Within mBJ, Ge6TeSe3S2 (#1) (-3% biaxial strain in the (001) plane) is found to have a calculated bandgap of 0.00 eV. In the lab, VSi2 (P6222) shows a band gap of 0 eV (a metal, no gap). Within PBEsol, VSi2 (#225) is found to have a calculated bandgap of 0.00 eV. Experiment gives unstrained In0.75Ga0.25As (alloy, F-43m) a band gap of 0.57 eV (13 K, photoluminescence). Within HSE06, famatinite-type In0.75Ga0.25As (#121) (+3% uniaxial strain along [001], other dimensions held) is found to have a calculated bandgap of 0.30 eV. Within HSE06+D3, C10H12N2O8S2 (#2) (-1% biaxial strain in the (001) plane) is found to have a calculated bandgap of 5.13 eV. Within r²SCAN, TaAs2BiO10 (Fmm2) (at 8 GPa) is found to have a calculated bandgap of 0.00 eV. Within HSE12s, HfZr4SiN2 (#187) (+2.4% biaxial strain in the (0001) plane) is found to have a calculated bandgap of 0.00 eV. Within evGW0@r2SCAN, Y2Cd3O6 (#160) is found to have a calculated bandgap of 2.15 eV. Experiment gives unstrained Sr3SiO (Pnma) a band gap of 0.84 eV (powder, diffuse reflectance). Sr3SiO (#74) (+1% biaxial strain in the (100) plane) was studied in PBEsol (remark: doubtful: the gap is so narrow that the bands may be crossed or inverted), where its calculated bandgap equals 0.08 eV. Within PBEsol, ordered Mg0.5Zn1.5La (#123) (+3% shear strain between [110] and [001]) is found to have a calculated bandgap of 0.00 eV. Within HSE06, CuLi2Cl3 (#139) is found to have a calculated bandgap of 3.11 eV. CaLi2PH (#63) was studied in GW (G0W0@HSE06), where its calculated bandgap equals 2.56 eV. FeZr2Si2 (#12) was studied in HSE03, where its calculated bandgap equals 0.00 eV. Within r²SCAN, AlLiO2 (#194) (at 12 GPa) is found to have a calculated bandgap of 4.97 eV. Within TM, CoIr2Hf4 (#166) is found to have a calculated bandgap of 0.00 eV. Ni2Ru2Co (#107) was studied in HSE12, where its calculated bandgap equals 0.00 eV. Within PBE0-1/3, RhLiCs2F6 (#164) is found to have a calculated bandgap of 6.77 eV.